Simulation summary

compound & symmetry & case & theory & remark & result & measured \\
\hline
monoclinic CdZnBeTe$_3$ & #9 & - & HSE06 & - & formation energy -0.6 eV per atom & - \\
CdAlSiN3 & P21 & +1.5% biaxial strain in the (100) plane & HSEsol & - & calculated band gap 3.3 eV & - \\
tetragonal Pd$_2$HfAg & #123 & - & MACE-MPA-0 (machine-learned potential) & - & lowest optical phonon at the zone centre (negative if imaginary) 89.01 cm⁻¹ & - \\
trigonal Al$_2$TiRu$_3$ & #164 & - & r2SCAN & - & density of states within about 0.4 eV of the Fermi level 0.596 states/eV per atom; shear modulus (Hill average) 116.3 GPa; Young's modulus (Hill average) 297.9 GPa; highest zone-centre vibration of the computed cell 347.7 cm⁻¹; energy of mixing from RuAl and RuTi in the Pm-3m structure -51.44 meV/atom; Poisson's ratio (Hill average) 0.281 & - \\
hexagonal Ni$_3$W$_4$ & #191 & at the lattice parameters of Ta$_4$Ni$_3$ & SCAN & - & density of states within about 0.2 eV of the Fermi level 1.244 states/eV per atom & - \\
rhombohedral ZnCdTe$_2$ & #160 & - & r2SCAN & without LO-TO splitting & highest zone-center phonon 185 cm⁻¹ & - \\
tetragonal CdSr$_2$O$_3$ & #139 & - & SevenNet-l3i5+D3(BJ) (machine-learned potential) & - & bulk modulus 89 GPa & - \\
Be4TeO3 & P-43m & - & HSE06 & - & calculated band gap 0.6 eV & - \\
monoclinic Si$_2$S$_3$O & #5 & (010) biaxial strain, ε$_∥$ = +3%, ε$_⊥$ = 0 & r2SCAN & - & lowest optical phonon at the zone centre (negative if imaginary) 98.11 cm⁻¹ & - \\
GaN & P42/mnm & - & RPA@r2SCAN & - & energy relative to the wurtzite structure 59.96 meV/atom & - \\
trigonal SnTiS$_4$ & #164 & (0001) biaxial strain, ε$_∥$ = +2.25%, ε$_⊥$ = 0 & rev-vdW-DF2 & - & calculated band gap 0.4 eV & - \\
trigonal Pb$_2$AlYMg & #156 & - & r2SCAN & - & density of states within about 0.2 eV of the Fermi level 0.160 states/eV per atom & - \\
monoclinic In$_4$Se$_3$S & #8 & - & rVV10 & - & volume 30 Å³ per atom & - \\
monoclinic SnGe$_4$Si & #8 & - & HISS & - & calculated band gap 0.9 eV & - \\
orthorhombic KHO & #36 & - & r2SCAN & - & density 2.286 g/cm³; mean distance to the nearest neighbour 1.538 Å; lattice constant a 3.922 Å; lattice constant b 10.47 Å; lattice constant c 3.967 Å; mean distance from the K site to its 11 nearest neighbours 2.836 Å & KHO (P21/m): density = 2.1 g/cm³ (specific gravity) \\
tetragonal Al$_2$ZnCr & #119 & - & RPA@r2SCAN & - & formation energy -0.1 eV per atom & - \\
PtGaSi & F-43m & - & HSE06 & - & density of states within about 0.2 eV of the Fermi level 0.310 states/eV per atom; mean Fermi velocity 10.12 10⁵ m/s & - \\
hexagonal Al$_2$CuAgO$_4$ & #187 & (0001)-plane biaxial strain: -2.4% & LDA+U & - & volume 10 Å³ per atom & - \\
hexagonal ZnCr$_2$B & #194 & - & PBEsol & - & density of states within about 0.2 eV of the Fermi level 0.942 states/eV per atom; shear modulus (Hill average) 103.5 GPa; Young's modulus (Hill average) 258.8 GPa; elastic constant C11 302.1 GPa; elastic constant C12 72.30 GPa; elastic constant C13 133.3 GPa & - \\
zinc blende CdSe & - & (110)-plane biaxial strain: +2.4% & r2SCAN & - & volume 30 Å³ per atom & unstrained CdSe (P63mc): volume = 28.05 Å³/atom (diffraction) \\
monoclinic V$_2$CaO$_6$ & #12 & (001) biaxial strain, ε$_∥$ = -4.5%, ε$_⊥$ = 0 & HSE06+BSE & - & binding energy of the lowest direct exciton 1.673 eV; energy of the lowest bright exciton 2.927 eV; refractive index at 589 nm with excitons 2.172 & - \\
rhombohedral Ga$_4$In$_3$Sb$_7$ & #160 & - & TM & doubtful: it includes the strain energy of another functional's geometry & formation energy 0.0 eV per atom & - \\
rhombohedral FeLiO$_3$ & #148 & - & M05-2X & - & calculated band gap 5.0 eV & - \\
rhombohedral CaNa$_2$GeCl$_6$ & #146 & 1 GPa & r2SCAN & - & calculated smallest direct gap 4.439 eV & - \\
cubic perovskite MoBaO$_3$ & - & (001)-plane biaxial strain: +3.6% & HSE06 & - & lowest optical phonon at the zone centre (negative if imaginary) 125.2 cm⁻¹ & - \\
trigonal Sn$_2$Rb$_2$PSb & #156 & - & PBEsol & - & bulk modulus 26 GPa & - \\
monoclinic Zn$_3$PbHgS$_3$Te$_2$ & #8 & - & HSE06 & - & lowest optical phonon at the zone centre (negative if imaginary) 20.45 cm⁻¹ & - \\
tetragonal Zn$_3$IrLa$_4$ & #123 & - & PET-OMat-S (machine-learned potential) & without LO-TO splitting & highest zone-center phonon 145 cm⁻¹ & - \\
orthorhombic WMn$_2$Si & #40 & - & MACE-MPA-0 (machine-learned potential) & - & volume 12 Å³ per atom & - \\
orthorhombic AlHf$_5$ & #65 & - & rev-vdW-DF2 & - & density of states within about 0.2 eV of the Fermi level 1.057 states/eV per atom & - \\
cubic MoV$_3$ & #225 & - & LDA & - & volume 13 Å³ per atom & - \\
Cs4Na2PAs & P-6m2 & - & HSE06 & doubtful: it relaxed to a cell whose proportions differ from the given one's by over 8% & volume 43 Å³ per atom & - \\